Q: What does DFT (PBEsol) give for barium strontium telluride (BaSr3Te4) in Cmmm?
A: The hole effective mass (harmonic mean over directions) is 0.336 m_e, the modulus of rigidity (Hill average) is 20.53 GPa, the Young's modulus E in the Hill approximation is 51.45 GPa, the VRH Poisson's ratio is 0.253 and the polycrystalline longitudinal elastic wave velocity v_l is 3.510 km/s.

Q: What does TASK give for intermetallic VMo2 in P-3m1?
A: The near-Fermi-level density of states (DOS, window half-width ≈ 0.2 eV) is 0.517 states/eV per atom and the average Fermi velocity is 6.706 10⁵ m/s.

Q: What does SOGGA give for Rb2K2AuICl2 in P2/m?
A: The electron effective mass is 0.61 m_e.

Task: estimate the HSE06 hybrid DFT result for Sc2RuNi in P4/mmm (at 10 GPa).
Answer: V/N 15.0 Å3/atom

Task: estimate the vdW-DF3-opt1 result for Ga4S4TeSe in Imm2 (remark: doubtful).
Answer: hole effective mass (harmonic mean over directions) 0.582 m_e

Q: What does GFN1-xTB (tight binding) give for Al5P2As2Sb in Imm2 (at a pressure of 6 GPa)?
A: The V/N is 20.6 Å3/atom.

Q: What does DFT (PBEsol) give for RbCO3 in R-3c?
A: The V/N is 20.0 Å3/atom.
As measured, RbCO3 (P21/c) has a volume of 15.37 Å³/atom (diffraction).

Task: estimate the DFT (PBEsol) result for calcium tungsten selenide (Ca2WSe5) in C2.
Answer: bulk modulus B 25 GPa

Task: estimate the DFT (PBEsol) result for chromium oxide (Cr2O) in P-3m1 (remark: not the ground state; doubtful).
Answer: theoretical band gap 0.00 eV

Q: What does GLLB-SC give for w-boron nitride?
A: The theoretical band gap is 7.74 eV.
Measurements on BN (hexagonal, P63/mmc) find a band gap of 6.4 eV (approximate).

Task: estimate the DFT (PBEsol) result for tin silicide (SnSi7) in Amm2.
Answer: softest optical mode frequency at q = 0 (negative if unstable) 56.64 cm-1, lattice thermal conductivity (κ_xx + κ_yy + κ_zz)/3 at 300 K 37.23 W/m-K and average lattice thermal conductivity of the isotopically pure crystal at 300 K 40.52 W/m-K

Q: What does HISS+SOC give for TaGeSi in P4/mmm?
A: The theoretical band gap is 0.00 eV.
Measurements on TaGeSi (phase not stated) find a band gap of 0 eV (metallic, no gap).

Task: estimate the r2SCAN meta-GGA result for cadmium mercury zinc sulfide (CdHg4Zn3S8) in P3m1.
Answer: electron effective mass 0.09 m_e

Task: estimate the DFT (PBEsol) result for potassium platinum sulfide (K2PtS2) in Immm (biaxially strained by +2% in the (010) plane).
Answer: energy difference ΔE with respect to the unstrained lattice 5.588 meV/atom and average of the two in-plane principal stresses (tension taken as positive) 1.864 GPa

Q: What does TM give for zinc-blende InP in F-43m (+1.8% shear strain between [001] and [110])?
A: The energy difference ΔE with respect to the unstrained lattice is 1.184 meV/atom and the shear stress is 0.762 GPa.

Task: estimate the r2SCAN meta-GGA result for wurtzite magnesium telluride in P6_3mc.
Answer: theoretical smallest direct gap 3.158 eV
In the lab, it shows a band gap of 3.49 eV (β, wurtzite, direct).